Simulation summary

With PBE+D3(BJ), we obtain for WSeTe (space group P-3m1) (25% unlike-species pairs, P-3m1 ordering) a volume of 22 Å³ per atom.

Calculations on Nb2AsP (space group Pc) (+0.75% uniaxial strain along [001]) with MACE-MPA-0 (machine-learned potential) yield a volume of 17 Å³ per atom.

With DFT-LDA, we obtain for GeSb<sub>2</sub>Te<sub>4</sub> (space group R-3m) (+1% axial strain in the [1-100] direction) a volume of 29 Å³ per atom.

With PBE+D3(BJ), we obtain for ZrWS<sub>4</sub> (space group P-6m2) a volume of 19 Å³ per atom.

Calculations on CdHgSeTe (space group R3m) (+0.5% axial strain in the [0001] direction) with DFT-LDA yield a volume of 31 Å³ per atom.

Calculations on Pb<sub>7</sub>S<sub>4</sub>Se<sub>3</sub> (space group R-3m) (14% unlike-species pairs, R-3m ordering) with GGA-PBE yield a volume of 28 Å³ per atom.

Calculations on Co<sub>2</sub>RhO<sub>4</sub> (space group Cm) with PBE+U yield a volume of 11 Å³ per atom.

With GGA-PBEsol, we obtain for WMoO<sub>6</sub> (space group Cmcm) ((001) biaxial strain, ε = -1.5%) a volume of 14 Å³ per atom.

As measured, LiAg2Ge (Fm-3m) has a volume of 15.82 Å³/atom (diffraction). With GGA-PBEsol, we obtain for LiAg<sub>2</sub>Ge (space group Fm-3m) a volume of 16 Å³ per atom.

With GGA-PBEsol, we obtain for LiAgSe (space group P4/nmm) (remark: doubtful: the k-mesh, or the interpolation on it, may be too coarse) a volume of 17 Å³ per atom.

With GGA-PBEsol, we obtain for InGa3O6 (space group R3) (+1.5% uniaxial strain along [0001]) a volume of 10 Å³ per atom.

With WC, we obtain for K<sub>2</sub>TaNbS<sub>6</sub> (space group P4/mmm) a volume of 22 Å³ per atom.

Calculations on SiSn (space group P3m1) ((0001) biaxial strain, ε = -0.5%) with DFT-LDA yield a volume of 26 Å³ per atom.

Calculations on AlNbO<sub>4</sub> (space group Pnc2) ((100) biaxial strain, ε = -2.25%) with r²SCAN yield a volume of 10 Å³ per atom.

With GGA-PBEsol, we obtain for PbAl2S4 (space group Cccm) (-2% biaxial strain in the (001) plane) a volume of 22 Å³ per atom.

Measurements on TiO2 (I41/amd) find a volume of 11.37 Å³/atom (298 K, diffraction). With PBEsol+D3(BJ), we obtain for anatase TiO<sub>2</sub> (space group I4<sub>1</sub>/amd) a volume of 11 Å³ per atom.

Experiment gives VN (Fm-3m) at ambient pressure a volume of 8.77 Å³/atom (diffraction). Calculations on VN (space group P4/nmm) (at 4 gigapascals) with GGA-PBE yield a volume of 9 Å³ per atom.

Calculations on TiSi2O6 (space group C222) with r²SCAN yield a volume of 16 Å³ per atom.

Calculations on InGaTe<sub>2</sub> (space group R3m) with PBE+D3(BJ) yield a volume of 32 Å³ per atom.

Calculations on TaTiSi<sub>2</sub> (space group R-3m) with PET-OMat-S (machine-learned potential) yield a volume of 17 Å³ per atom.

Calculations on CdHgTe<sub>2</sub> (space group P-6m2) (at 0.5 gigapascals) with GGA-PBE yield a volume of 35 Å³ per atom.

With PET-MAD-S 1.6+D3(BJ) (machine-learned potential), we obtain for YAl<sub>4</sub>N<sub>5</sub> (space group R-3m) a volume of 9 Å³ per atom.

With GGA-PBE, we obtain for Lu<sub>4</sub>Ti<sub>3</sub>O<sub>12</sub> (space group R-3) a volume of 11 Å³ per atom.

Calculations on CuAlSb2P2 (space group C2) with MACE-MPA-0 (machine-learned potential) yield a volume of 22 Å³ per atom.

When InTe (Fm-3m) is measured, the volume is 29.22 Å³/atom (diffraction). Calculations on InTe (space group R3m) with PBE+D3(BJ) yield a volume of 35 Å³ per atom.

Calculations on ScGa<sub>3</sub>O<sub>6</sub> (space group Cm) with MACE-MPA-0 (machine-learned potential) yield a volume of 11 Å³ per atom.

With LAK, we obtain for Sr2TiPbO6 (space group Fm-3m) a volume of 14 Å³ per atom.

With PBE+D3(BJ), we obtain for WMo<sub>3</sub>S<sub>8</sub> (space group Pmm2) ((010) biaxial strain, ε = +2.4%) a volume of 18 Å³ per atom.

Calculations on Mg<sub>3</sub>Sb (space group Pm-3m) with DFT-LDA yield a volume of 22 Å³ per atom.

With SevenNet-l3i5 (machine-learned potential), we obtain for cubic NdNi₃C (space group Pm3̄m, cubic) (at 6 GPa) a volume of 12 Å³ per atom.

Calculations on Na<sub>5</sub>PF<sub>2</sub> (space group P4/mmm) (at 12 gigapascals) with PBE+D3(BJ) yield a volume of 15 Å³ per atom.

With GGA-PBEsol, we obtain for TiTaC<sub>2</sub> (space group P2/m) (-0.75% axial strain in the [001] direction) a volume of 10 Å³ per atom.